Calculated properties

triclinic Al5Ga4Zn in P-1, germanium incorporated on the gallium sublattice (site 2 of 2), 1/20 substitution
functional: DFT (LDA)
N(E) within ~0.4 eV of E_F: 0.365 states/eV per atom

Ruddlesden-Popper Ba2SnO4 in I4/mmm, Na substituting for Sn, 1 in 5
functional: DFT-r2SCAN
remark: doubtful: differences from other cells or methods may come from unequal k-meshes, smearings or other settings
maximum site-projected spin moment: 0.737 μB

monoclinic Sc2YN3 in P21/m, (100) face, 16.9 Å slab
functional: DFT-PBEsol
CBM depth below vacuum: 2.73 eV

Mn3Si in Fm-3m, Lu substituting for Mn (next to 8 Mn), 1 in 24
functional: DFT-PBEsol
remark: doubtful
a: 5.628 Å
average distance from the impurity site to the 8 nearest atoms: 2.542 Å
per-atom volume change ΔV/V_0: 3.459 %

monoclinic Ta2Ba2O7 in C2/m, (110) face, 18.6 Å slab
functional: DFT (LDA)
CBM depth below vacuum: 2.58 eV

Sn4S5Te3 in P3m1
functional: HSE06+D3(BJ)
N(E) within ~0.4 eV of E_F: 0.171 states/eV per atom

hexagonal Rh3W in P63/mmc, cobalt incorporated on the rhodium sublattice, 1/18 substitution
functional: DFT-HSE06
N(E) within ~0.4 eV of E_F: 0.399 states/eV per atom
spin polarization near E_F: -5.80 %

trigonal HgCdMgS3 in P3m1, copper incorporated on the mercury sublattice (site 2 of 2), 1/6 substitution
functional: DFT-r2SCAN
remark: doubtful: the moment doesn't fit the electron count, so bands are partly filled on this k-mesh
net spin magnetic moment per cell: 0.556 μB
maximum site-projected spin moment: 0.227 μB

A15 niobium-tin in Pm-3n, hafnium incorporated on the niobium sublattice, 1/24 substitution
functional: DFT-r2SCAN
N(E) within ~0.4 eV of E_F: 1.091 states/eV per atom

hexagonal In3Mg4 in P63/m
functional: WC
N(E) within ~0.4 eV of E_F: 0.406 states/eV per atom

trigonal GaInSeTe in P3m1, isolated sheet, 1-layer-thick film
functional: r2SCAN+D3(BJ)-ATM
E_f: -0.42 eV per atom

orthorhombic Al4Cu2Ir in Cmmm, neutral vacant iridium site, 28-atom host supercell, chemical potentials taken from the elemental phases
functional: PET-OMat-S (machine-learned potential)
formation enthalpy: 3.15 eV

hexagonal InNi3 in P63/mmc
functional: SevenNet-l3i5 (machine-learned potential)
E_f: -0.09 eV per atom
observed: formation enthalpy = -46.93 kJ/mol, or -0.1216 eV/atom (298.15 K, experimental value quoted from Schmid)

monoclinic AlGa4InSb6 in Pm, neutral antimony-on-gallium antisite defect (site 2 of 4), 24-atom host supercell, chemical potentials taken from the elemental phases
functional: SCAN+rVV10
remark: doubtful: it includes the strain energy of another functional's geometry
formation enthalpy: 1.54 eV

monoclinic Ni3Pt4CoSi4 in Pm, neutral vacant silicon site (next to 2 Co, 4 Ni and 3 Pt), simulation box of 24 atoms
functional: OFR2
N(E) within ~0.4 eV of E_F: 0.614 states/eV per atom

Ba3MgAg2 in P4/mmm, Pt substituting for Ag, 1 in 8
functional: DFT-r2SCAN
substitution energy E_sub: -1.13 eV